| Compound | Space group | Case | Theory | Result | observed |
|---|---|---|---|---|---|
| ZnScSe₂ | R3̄m, #166 | - | DFT (r2SCAN) | density ρ 5.433 g cm⁻³; mean nearest-neighbour distance 2.737 Å; lattice parameter a 3.770 Å; lattice parameter c 19.99 Å; avg. NN distance at the Zn site (6 neighbors) 2.749 Å | - |
| MgLu2SiO6 | I4/m | - | hybrid DFT (HSE06) | density ρ 8.314 g cm⁻³; mean nearest-neighbour distance 1.891 Å; lattice parameter a 5.189 Å; lattice parameter c 7.393 Å; avg. NN distance at the Lu site (12 neighbors) 2.618 Å | - |
| FrRb₂Ag₃As₂ | R3̄m, #166 | - | DFT (r2SCAN) | density ρ 5.758 g cm⁻³; mean nearest-neighbour distance 2.983 Å; lattice parameter a 6.269 Å; lattice parameter c 22.05 Å; avg. NN distance at the As site (3 neighbors) 2.549 Å | - |
| RbTe | Pbam, #55 | - | DFT (r2SCAN) | density ρ 4.385 g cm⁻³; mean nearest-neighbour distance 3.229 Å; lattice parameter a 5.891 Å; unit-cell parameter b 11.20 Å; lattice parameter c 4.892 Å; avg. NN distance at the Rb site (11 neighbors) 3.825 Å | a = 11.151, b = 5.854, c = 4.821 Å (Rietveld refinement of powder diffraction data, on the paper's own axes) |
| HfZr3H8 | I4/mmm | - | DFT (r2SCAN) | density ρ 7.078 g cm⁻³; mean nearest-neighbour distance 2.050 Å; lattice parameter a 4.959 Å; lattice parameter c 8.783 Å; mean separation ⟨d⟩ between zirconium and its 8 closest neighbors 2.078 Å; mean separation ⟨d⟩ between hafnium and its 8 closest neighbors 2.040 Å | - |
| Ti₃RuCu₄ | P4/mmm, #123 | - | DFT (r2SCAN) | density ρ 7.702 g cm⁻³; mean nearest-neighbour distance 2.573 Å; lattice parameter a 3.106 Å; lattice parameter c 11.15 Å; avg. NN distance at the Cu site (14 neighbors) 2.749 Å | - |
| W₅Ta₄ | C2/m, #12 | - | DFT (r2SCAN) | density ρ 18.15 g cm⁻³; mean nearest-neighbour distance 2.757 Å; lattice parameter a 10.23 Å; unit-cell parameter b 3.211 Å; lattice parameter c 9.690 Å; β (conventional cell) 109.2 degrees | - |
| NiAuAg₂ | R3m, #160 | - | DFT (PBEsol) | density ρ 12.84 g cm⁻³; mean nearest-neighbour distance 2.680 Å; lattice parameter a 2.801 Å; lattice parameter c 26.91 Å; avg. NN distance at the Ni site (12 neighbors) 2.721 Å | - |
| Ca₅Bi₂O₂ | P4/mmm, #123 | - | hybrid DFT (HSE06) | density ρ 4.963 g cm⁻³; mean nearest-neighbour distance 2.559 Å; lattice parameter a 4.784 Å; lattice parameter c 9.509 Å; mean separation ⟨d⟩ between calcium and its 2 closest neighbors 2.388 Å | - |
| Ca₄Bi₂O | I4/mmm, #139 | - | DFT (r2SCAN) | density ρ 5.330 g cm⁻³; mean nearest-neighbour distance 2.711 Å; lattice parameter a 4.736 Å; lattice parameter c 16.51 Å; average Ca-site bond length (first coordination sphere) 3.062 Å | a = 4.719 Å |
| HfTaGe₄ | C2/m, #12 | - | DFT (r2SCAN) | density ρ 10.57 g cm⁻³; mean nearest-neighbour distance 2.774 Å; lattice parameter a 9.257 Å; unit-cell parameter b 3.427 Å; lattice parameter c 6.914 Å; β (conventional cell) 111.5 degrees | - |
| CsZnP | P6₃/mmc, #194 | - | DFT (r2SCAN) | density ρ 4.481 g cm⁻³; mean nearest-neighbour distance 2.830 Å; lattice parameter a 4.096 Å; lattice parameter c 11.70 Å; avg. NN distance at the Cs site (12 neighbors) 3.760 Å | - |
| CuAg₇P₄ | P4̄3m, #215 | - | DFT (r2SCAN) | density ρ 7.277 g cm⁻³; mean nearest-neighbour distance 2.549 Å; lattice parameter a 5.991 Å; mean separation ⟨d⟩ between copper and its 4 closest neighbors 2.452 Å; mean separation ⟨d⟩ between silver and its 4 closest neighbors 2.618 Å | - |
| half-Heusler TiIrSb | - | -2.4% uniaxial strain along [110] | DFT (r2SCAN) | density ρ 10.47 g cm⁻³; mean nearest-neighbour distance 2.632 Å; minimum distance from Ti to its nearest neighbors 2.626 Å; maximum first-shell bond length around titanium 2.677 Å; mean ε_trans 0.794 % | - |
| Co₄Hf₃V | Im3̄m, #229 | - | DFT (r2SCAN) | density ρ 11.41 g cm⁻³; mean nearest-neighbour distance 2.689 Å; lattice parameter a 6.209 Å; mean separation ⟨d⟩ between vanadium and its 8 closest neighbors 2.689 Å; mean separation ⟨d⟩ between hafnium and its 8 closest neighbors 2.689 Å | - |
| Al2In2PAsSb2 | Fmm2 | - | DFT (r2SCAN) | density ρ 4.697 g cm⁻³; mean nearest-neighbour distance 2.538 Å; lattice parameter a 8.517 Å; unit-cell parameter b 8.632 Å; lattice parameter c 12.18 Å; mean separation ⟨d⟩ between indium and its 4 closest neighbors 2.703 Å | - |
| ZrGe | Cmcm, #63 | - | DFT (r2SCAN) | density ρ 7.247 g cm⁻³; mean nearest-neighbour distance 2.684 Å; lattice parameter a 3.829 Å; unit-cell parameter b 10.14 Å; lattice parameter c 3.868 Å; minimum distance from Zr to any other atom 2.735 Å | - |
| Al₃B₂Sb₅ | R3m, #160 | - | DFT (r2SCAN) | density ρ 4.735 g cm⁻³; mean nearest-neighbour distance 2.446 Å; lattice parameter a 4.104 Å; lattice parameter c 51.32 Å; average Sb-site bond length (first coordination sphere) 2.513 Å | - |
| PtZr3SSe7 | P3m1 | - | r2SCAN+D3(BJ) | density ρ 6.049 g cm⁻³; mean nearest-neighbour distance 2.622 Å; lattice parameter a 3.748 Å; lattice parameter c 23.77 Å; avg. NN distance at the Pt site (6 neighbors) 2.517 Å | - |
| Cd₂Zn₂S₃Te | P3m1, #156 | - | DFT (r2SCAN) | density ρ 4.901 g cm⁻³; mean nearest-neighbour distance 2.458 Å; lattice parameter a 4.073 Å; lattice parameter c 13.66 Å; avg. NN distance at the Cd site (4 neighbors) 2.606 Å | - |
| MgCd4Te3S2 | Cm | - | DFT (r2SCAN) | density ρ 5.003 g cm⁻³; mean nearest-neighbour distance 2.614 Å; lattice parameter a 22.98 Å; unit-cell parameter b 4.438 Å; lattice parameter c 6.220 Å; β (conventional cell) 105.5 degrees | - |
| In₄AlAs₂Sb₃ | Cm, #8 | - | DFT (r2SCAN) | density ρ 5.348 g cm⁻³; mean nearest-neighbour distance 2.669 Å; lattice parameter a 14.76 Å; unit-cell parameter b 4.445 Å; lattice parameter c 10.90 Å; β (conventional cell) 119.6 degrees | - |
| ReSeS | P2/m | - | r2SCAN+rVV10 | density ρ 8.437 g cm⁻³; mean nearest-neighbour distance 2.405 Å; lattice parameter a 5.776 Å; unit-cell parameter b 3.207 Å; lattice parameter c 12.69 Å; β (conventional cell) 95.18 degrees | - |
| Au₂InSn | I4̄m2, #119 | - | DFT (PBEsol) | density ρ 12.77 g cm⁻³; mean nearest-neighbour distance 3.014 Å; lattice parameter a 4.262 Å; lattice parameter c 8.983 Å; avg. NN distance at the In site (12 neighbors) 3.069 Å | - |
| RhIn₂ | P4/mmm, #123 | - | DFT (r2SCAN) | density ρ 8.719 g cm⁻³; mean nearest-neighbour distance 2.744 Å; lattice parameter a 4.592 Å; lattice parameter c 3.004 Å; avg. NN distance at the Rh site (10 neighbors) 2.796 Å | - |
| Sr2Sc | I4/mmm | - | DFT (PBEsol) | density ρ 3.099 g cm⁻³; mean nearest-neighbour distance 3.570 Å; lattice parameter a 4.069 Å; lattice parameter c 14.26 Å; avg. NN distance at the Sc site (12 neighbors) 3.737 Å | - |
| ordered ZnS₀.₇₅Se₀.₂₅ | P4̄m2, #115 | - | DFT (r2SCAN) | density ρ 4.460 g cm⁻³; mean nearest-neighbour distance 2.353 Å; lattice parameter a 3.861 Å; lattice parameter c 10.91 Å; avg. NN distance at the Zn site (4 neighbors) 2.364 Å | - |
| ordered InAs₀.₂₅P₀.₇₅ | Cm, #8 | - | DFT (r2SCAN) | density ρ 4.927 g cm⁻³; mean nearest-neighbour distance 2.568 Å; lattice parameter a 15.61 Å; unit-cell parameter b 4.206 Å; lattice parameter c 7.279 Å; β (conventional cell) 117.8 degrees | - |
| RbKLiBi | P2₁/m, #11 | - | hybrid DFT (HSE06) | density ρ 3.583 g cm⁻³; mean nearest-neighbour distance 3.226 Å; lattice parameter a 6.842 Å; unit-cell parameter b 6.478 Å; lattice parameter c 7.297 Å; β (conventional cell) 102.6 degrees | - |
| BeSiB | F4̄3m, #216 | - | DFT (r2SCAN) | density ρ 2.712 g cm⁻³; mean nearest-neighbour distance 2.120 Å; lattice parameter a 4.896 Å; avg. NN distance at the Si site (4 neighbors) 2.120 Å | - |
| WRu3 | P4/mmm | - | DFT (r2SCAN) | density ρ 14.28 g cm⁻³; mean nearest-neighbour distance 2.683 Å; lattice parameter a 2.725 Å; lattice parameter c 7.625 Å; avg. NN distance at the Ru site (8 neighbors) 2.688 Å | - |
| BeCd₄S₂Te₃ | R3m, #160 | - | DFT (r2SCAN) | density ρ 5.263 g cm⁻³; mean nearest-neighbour distance 2.529 Å; lattice parameter a 4.311 Å; lattice parameter c 53.26 Å; avg. NN distance at the Be site (4 neighbors) 2.469 Å | - |